DFT results

At the DFT-r2SCAN level, tetragonal Y₄RuIn₃ (P4/mmm) shows a B_0 of 72 GPa.

According to r²SCAN+U, cubic copper manganite (P4₃32) has a volume of 10.4 Å^3/atom. Experimentally, CuMn2O4 (Fd-3m) has a volume of 10.25 Å³/atom (diffraction).